[PET-MAD-S 1.6 (machine-learned potential)] V3Mo2 (R-3m), neutral vanadium vacancy (next to 7 Mo and 7 V), 35-atom cell, Mo-rich: formation energy E_f = 3.3 eV
[MACE-MPA-0 (machine-learned potential)] SrMgZn2F8 (Cmmm), (010) facet, 3.5 Å film: specific surface energy = 0.6 J m⁻²
[PBE0-1/3] B1 magnesium oxide, Pd dopant on a Mg site, 1 in 27: calculated widest band gap in the vicinity of the Fermi level = 5.184 eV, calculated energy of the lowest unoccupied state relative to the highest occupied state = 5.184 eV, M_tot per cell = 2 μB, largest local magnetic moment (spin contribution) = 1.405 μB [observed: undoped MgO (Fm-3m): band gap 7.7 eV (approximate)]
[r2SCAN+SOC] Rh3Pt (P6_3/mmc): DOS within ~0.2 eV of E_F = 1.797 states/eV per atom
[HSE12s] Ta2MoSe4Te2 (P3m1), neutral Ta vacancy (site 1 of 2), 36-atom cell (remark: doubtful: the cells may differ in a second way, such as a distortion that only some of them made, so their differences needn't come from the stated change): DOS within ~0.4 eV of E_F = 0.421 states/eV per atom
[BEEF-vdW] NbMo, film with its surfaces parallel to the (110) planes, about 9 Å thick, with W for the outermost Nb: vacuum work function = 4.8 eV
[PBEsol+SOC] Co4Ni (Immm), (010) facet, 3.5 Å film: calculated E_g = 0.0 eV
[PBEsol] La3Pd2Ag (R-3c), (11-20) facet, 7.7 Å film (remark: doubtful: the cells may differ in a second way, such as a distortion that only some of them made, so their differences needn't come from the stated change): DOS within ~0.2 eV of E_F = 1.076 states/eV per atom
[r2SCAN] Ta5Ru3 (P4/mmm), Nb dopant on a Ta site (site 3 of 3), 1 in 20: DOS within ~0.4 eV of E_F = 0.946 states/eV per atom
[HSE06] TiGeO4 (C2/m), (110) surface, 3.5 Å film: ionisation energy = 8.9 eV
[r2SCAN] Cs2NiBrCl5 (I4mm) (remark: doubtful: two programs disagree under PBEsol): k (589 nm) = 0.540
[PBEsol] FeCo3Ni4 (R3m): atomic volume = 10 Å³ per atom
[r2SCAN] Ba6GaSb2 (P31m), neutral Sb vacancy, 27-atom cell, from the pure elements: formation energy E_f = 3.9 eV
[AM05] calcium indate (CaIn2O4) (Cmcm), P dopant on an O site (next to 2 Ca and 3 In), 1 in 16: calculated widest band gap in the vicinity of the Fermi level = 0.388 eV, calculated energy of the lowest unoccupied state relative to the highest occupied state = 0.000 eV [observed: undoped CaIn2O4 (orthorhombic, Pnma): band gap 3.88 eV (powder, diffuse reflectance)]
[HSE06] BaSiTe3 (P-1), (100) surface, 16.9 Å film: ionisation energy = 5.1 eV
[LDA] Ru4AuAl5 (P4/mmm) (remark: doubtful: it includes the strain energy of another functional's geometry): enthalpy of formation = -0.6 eV atom⁻¹